Calculated properties

Measurements on unstrained Ag (phase not stated) find a band gap of 0 eV (a metal, no gap). HSE predicts that Ag in Im-3m (+2.4% uniaxial strain along [001]) has a theoretical band gap of 0.0 eV. PET-OMat-S (machine-learned potential) predicts that LaAg₂Ga₂ in No. 139 has a bulk modulus of 71 GPa. GGA-PBEsol predicts that BaBi₂S₄ in No. 63 has an onset of strong absorption (10 per μm) of 1.923 eV, a reflectance at 589 nm of 43.26 %, a refractive index at 589 nm of 4.664, a refractive index at 193 nm of 1.472 and an extinction coefficient at 193 nm of 1.751. MVS gives Sc₂Fe₂CSn₂ in No. 12 (AFM, alternating (010) planes) a net moment of 0.0 μB per atom. HSE gives In₃GaAsSb₃ in No. 6 a theoretical smallest direct gap of 0.170 eV. HSE predicts that Ag₃SnTe₄ in No. 31 (remark: doubtful: it includes the strain energy of another functional's geometry) has an energy of formation of -0.2 eV per atom. SCAN predicts that BaHgIn in No. 194 (remark: doubtful: it includes the strain energy of another functional's geometry) has an energy of formation of -0.7 eV per atom. GGA-PBEsol gives Sc₆In₂N in No. 225 a density of states within about 0.2 eV of the Fermi level of 0.885 states/eV per atom, a shear modulus (Hill average) of 54.44 GPa, a Young's modulus (Hill average) of 133.5 GPa, an elastic constant C11 of 134.5 GPa, an elastic constant C12 of 54.68 GPa and an elastic constant C44 of 67.04 GPa. HSEsol+SOC gives HfRh4In2Si in P4/mmm a density of states within about 0.2 eV of the Fermi level of 0.358 states/eV per atom. GGA-PBEsol gives Sc₂SbSe in No. 59 a lowest optical phonon at the zone centre (negative if imaginary) of 76.92 cm⁻¹. GGA-PBEsol gives CrFe3 in Pmmn a volume of 10 Å³ per atom. As measured, LiNbO3 (R3c) has a volume of 10.61 Å³/atom (293 K, diffraction). r²SCAN+D3(BJ)-ATM predicts that LiNbO3 in R3m has a volume of 12 Å³ per atom. BLYP gives Co3Ge2 in R-3m a density of states within about 0.2 eV of the Fermi level of 1.045 states/eV per atom, a spin polarisation near the Fermi level of -39.33 % and a largest spin moment on one atom of 0.291 μB. MACE-MPA-0 (machine-learned potential) predicts that Be₃ZnS₃Te in No. 6 has a lowest optical phonon at the zone centre (negative if imaginary) of 76.09 cm⁻¹. GGA-PBEsol gives Li₂NiO₂ in No. 164 (120° spin spiral) a largest spin moment on one atom of 1.507 μB and an energy relative to the parallel start of 39.78 meV per Ni atom. r²SCAN+rVV10 gives ScPd₆Ge₂ in No. 189 (using the ScPd₆Sn₂ cell parameters) a density of states within about 0.2 eV of the Fermi level of 0.318 states/eV per atom.